With WC, we obtain for the (11-20) facet of CoNi<sub>2</sub>Si<sub>6</sub> (space group #164) (film thickness 3.8 Å) a calculated band gap of 0.00 eV.

With LDA, we obtain for a (100) surface slab of ordered Sn<sub>0.5</sub>Ge<sub>0.5</sub>O<sub>2</sub> (approximately 10 Å in thickness, {110}-oriented with respect to the parent tetragonal axes) a CBM depth below vacuum of 7.45 eV.

Calculations on the point defect H<sub>i</sub><sup>0</sup> in AlBN<sub>2</sub> (space group #26) (64-atom supercell) with PBEsol yield a M<sub>tot</sub> per cell of 1 μB and a maximum atom-resolved spin moment of 0.128 μB.

With PBEsol, we obtain for Pb substituting for Cu in InCu3O2 (space group R-3m) (16.7% Pb) a lattice parameter along the a axis of 5.894 Å, a length of lattice vector c of 9.620 Å, an average distance from the dopant site to its 2 nearest neighbors of 2.760 Å and a change in cell volume per atom of 4.625 %.

Calculations on LiCrO2 (space group C2/m) with PBE yield a lattice parameter along the a axis of 4.944 Å, a unit cell dimension b of 2.940 Å and a length of lattice vector c of 5.130 Å.

Calculations on CNNbZr (space group #160) with PBEsol yield an atomic volume of 11.5 Å3/atom.

With MACE-MPA-0+D3(BJ) (machine-learned potential), we obtain for ordered Cd<sub>0.5</sub>Zn<sub>0.5</sub>O (space group #8) a formation energy from the elements of -1.35 eV per atom.

Calculations on AlGa<sub>4</sub>In<sub>2</sub>O<sub>12</sub>Sc (space group #1) with MACE-MPA-0 (machine-learned potential) (remark: doubtful: it relaxed to a cell whose proportions differ from the given one's by over 8%) yield a bulk modulus of 130 GPa.

Calculations on the (100) surface of HfSnO4 (space group Cmmm) (6.8 Å film) with MACE-MPA-0 (machine-learned potential) yield a γ<sub>surf</sub> of 0.76 J/m^2.

Calculations on the (010) facet of ordered Hf<sub>0.75</sub>Zr<sub>0.25</sub>N (space group #12) (film thickness 6.4 Å) with PBEsol yield a γ<sub>surf</sub> of 3.04 J/m^2.

Calculations on As substituting for S (site 3 of 3) in Pb3S2Se (space group P-1) (1 in 12) with r²SCAN yield a lattice parameter along the a axis of 4.277 Å, a unit cell dimension b of 8.530 Å, a length of lattice vector c of 9.544 Å, an average distance from the dopant site to its 6 nearest neighbors of 2.973 Å and a change in cell volume per atom of -0.383 %.

Calculations on Heusler Co<sub>2</sub>FeSi with r²SCAN yield a maximum atom-resolved spin moment of 3.086 μB. Experiment gives Co2FeSi (Fm-3m) an ordered moment of 2.6 μB (L2_1 full Heusler, for Fe, 300 K, XMCD at L2).

With PBE, we obtain for the point defect V<sub>Ge</sub><sup>0</sup> in Ge (pure-element reservoirs, 32-atom supercell) (remark: doubtful: it includes the strain energy of another functional's geometry) an energy of formation of 1.86 eV. Measurements on Ge (Fd-3m) find a vacancy formation energy of 192.9 kJ/mol, or 1.999 eV.

With rev-vdW-DF2, we obtain for an atomically thin sheet of CrIP (space group #160) (3L) a cleavage energy E<sub>cl</sub> of 0.44 J/m^2.

Calculations on the (010) facet of CNTi<sub>2</sub> (space group #12) (film thickness 4.5 Å) with PBEsol yield a γ<sub>surf</sub> of 3.64 J/m^2.

With PBEsol, we obtain for the (11-20) facet of Al<sub>2</sub>CO (space group #187) (film thickness 3.5 Å) a nearest-neighbor distance averaged over all atoms of 1.901 Å, a height difference between the highest and lowest nuclei in the film of 2.368 Å and a min. internuclear distance of 1.868 Å.